When ordered In0.8Al0.2As [I-4m2] is calculated with DFT (PBEsol), the bulk modulus is 58 GPa.

When Hg4Se2STe [Amm2] is calculated with Stillinger-Weber (force field), the bulk modulus is 52 GPa.

When ScTiN2 [R-3m] is calculated with PET-MAD-S 1.6 (machine-learned potential), the bulk modulus is 232 GPa.

When RbSr2TaO5 [Immm] is calculated with PET-OMat-S (machine-learned potential), the bulk modulus is 96 GPa.

When Nb2CrMn [Fm-3m] is calculated with PET-OMat-S (machine-learned potential), the bulk modulus is 201 GPa.

When HfPt5 [Cmmm] is calculated with DFT (PBEsol), the bulk modulus is 260 GPa.

When CsLiTe [P-6m2] is calculated with PBEsol+D3(BJ), the bulk modulus is 22 GPa.

We ran SevenNet-0 (machine-learned potential) on LuAu5 [F-43m] and found that its bulk modulus is 119 GPa.

When InAlTe2 [R-3m] is calculated with MACE-MPA-0 (machine-learned potential), the bulk modulus is 35 GPa.

When Mg3Sc2 [R-3m] is calculated with SevenNet-l3i5 (machine-learned potential), the bulk modulus is 42 GPa.

When SnZnSeTe [P63mc] is calculated with rVV10, the bulk modulus is 27 GPa.

We ran MACE-MPA-0 (machine-learned potential) on VTaCB [P-6m2] and found that its bulk modulus is 227 GPa.

When CoPdNi2N [P4/mmm] is calculated with MACE-MPA-0 (machine-learned potential), the bulk modulus is 197 GPa.

When ZrIrPdAl [F-43m] is calculated with DFT (PBEsol), the bulk modulus is 194 GPa.

When VPd3 (I4/mmm) is measured, the bulk modulus is 180.3 GPa (ultrasonic sound velocities at 10 MHz). We ran MEAM (force field) on VPd3 [Pm-3m] (remark: not the ground state) and found that its bulk modulus is 221 GPa.

When PSe2S3F [P1] is calculated with rVV10, the bulk modulus is 16 GPa.

When H2AlBr5 [P1] is calculated with rVV10, the bulk modulus is 9 GPa.

When NaGaGeSe2S2 [C2] is calculated with DFT (PBEsol), the bulk modulus is 24 GPa.

We ran DFT (PBEsol) on Ba2MgS2BrCl [I4mm] and found that its bulk modulus is 40 GPa.

When Pb5CdS6 [P-3m1] is calculated with DFT (PBEsol), the bulk modulus is 64 GPa.

We ran PET-MAD-S 1.6 (machine-learned potential) on Cd3ZnSe3Te [Pm] and found that its bulk modulus is 47 GPa.

We ran DFT (PBEsol) on AlInGa4P2As4 [C222] and found that its bulk modulus is 72 GPa.

We ran PET-OMat-S (machine-learned potential) on KAuS2 [P4/mbm] and found that its bulk modulus is 26 GPa.

We ran DFT (PBEsol) on Ta4W4CuRu [Cmmm] and found that its bulk modulus is 263 GPa.

When ScPt2Si2 [C2/m] is calculated with MACE-MPA-0 (machine-learned potential), the bulk modulus is 169 GPa.

When ZnSc4C2S [P-6m2] is calculated with DFT (PBEsol), the bulk modulus is 82 GPa.

When Pb4CdS5 [I4/m] is calculated with PET-OMat-S (machine-learned potential), the bulk modulus is 54 GPa.

When Cu2ZnCl4 [P-42m] is calculated with AM05, the bulk modulus is 26 GPa.

We ran DFT (PBEsol) on CaCu2SiSe2Te2 [C2] (remark: doubtful: it relaxed to a cell whose proportions differ from the given one's by over 8%) and found that its bulk modulus is 33 GPa.

We ran DFT (PBEsol) on BaSrLaRuO6 [R3] (remark: not the ground state) and found that its bulk modulus is 128 GPa.

In experiments on ScAlO3 (GdFeO3-type perovskite, Pnma), the bulk modulus is 218 GPa (isothermal, from high-pressure compression). When scandium aluminate (ScAlO3) [Pmc21] is calculated with PET-OMat-S (machine-learned potential), the bulk modulus is 187 GPa.

We ran DFT (r2SCAN) on ordered Si0.5Ge0.5 [P-6m2] and found that its bulk modulus is 85 GPa.